DFT results

Task: estimate the DFT-HSE06 result for ceria (cerium(IV) oxide) ((001)-plane biaxial strain: +1%).
Answer: theoretical smallest direct gap 3.658 eV
When unstrained CeO2 (cubic fluorite, Fm-3m) is measured, the smallest direct gap is 3.27 eV (powder, UV-vis absorption).

Task: estimate the r2SCAN+rVV10 result for h-TiAl$_2$ (+1.2% axial strain in the [100] direction).
Answer: density of states within about 0.2 eV of the Fermi level 0.417 states/eV per atom

Q: What does r2SCAN+rVV10 give for As1 Ga1 In2 Sb2 (#44) (cell parameters taken from In$_2$GaPSb$_2$)?
A: The theoretical band gap is 0.0 eV.

Task: estimate the PBE0@PBE result for orthorhombic tin(II) selenide (#62) ((100)-plane biaxial strain: -2.4%, cell clamped out of plane).
Answer: theoretical smallest direct gap 1.446 eV
Measurements on unstrained SnSe (orthorhombic, Pnma) find a smallest direct gap of 1.2 eV (300 K).

Q: What does WC give for MgCdSn2O6 (R3)?
A: The theoretical band gap is 1.7 eV.

Task: estimate the HSE06@PBE result for Pb2BiTaO6 (Fm-3m).
Answer: theoretical band gap 1.3 eV

Task: estimate the DFT-PBEsol result for zinc-blende BP (F-43m) (-1.2% biaxial strain in the (110) plane).
Answer: density 3.066 g/cm³, mean distance to the nearest neighbour 1.938 Å, shortest distance from B to its first shell of neighbours 1.938 Å, longest distance from B to its first shell of neighbours 1.950 Å and strain normal to the (110) plane 0.342 %
Experimentally, unstrained BP (sphalerite, F-43m) has a density of 2.97 g/cm³ (theoretical (X-ray) density).

Q: What does DFT-PBEsol give for CoPt2NiSi2 (R3m) (at 12 GPa)?
A: The volume is 13 Å³ per atom.

Task: estimate the WC result for CaCu5-type lanthanum pentanickel.
Answer: density of states within about 0.2 eV of the Fermi level 1.058 states/eV per atom, spin polarisation near the Fermi level -18.20 % and largest spin moment on one atom 0.283 μB

Task: estimate the MACE-MPA-0 (machine-learned potential) result for ordered Sc$_{0.75}$In$_{0.25}$N (#221) (under 5 GPa).
Answer: lowest optical phonon at the zone centre (negative if imaginary) 165.4 cm⁻¹

Task: estimate the DFT-PBE result for Co3 Mo1 Ru2 (#156).
Answer: magnetic moment 0.6 μB per atom

Task: estimate the DFT (LDA) result for Hf2 N6 Nb3 Zr1 (#156) ((0001)-plane biaxial strain: +2%, cell clamped out of plane).
Answer: density of states within about 0.4 eV of the Fermi level 0.399 states/eV per atom, energy relative to the unstrained cell 18.32 meV/atom and mean in-plane stress, positive in tension 13.33 GPa

Q: What does DFT-PBEsol give for Ge1 O6 Sn1 Zn2 (#12)?
A: The volume is 11 Å³ per atom.

Q: What does DFT-r2SCAN give for low-cristobalite aluminum orthophosphate?
A: The energy relative to the P3121 structure is 6.45 meV/atom.

Task: estimate the DFT (LDA) result for Cd1 Se1 Sn1 Te1 (#25).
Answer: lowest optical phonon at the zone centre (negative if imaginary) 42.50 cm⁻¹

Task: estimate the DFT-PBE result for Hf2 S2 Se4 V1 (#12) (remark: doubtful: a missing or small moment may come from starting with too little spin, or none).
Answer: density of states within about 0.2 eV of the Fermi level 0.578 states/eV per atom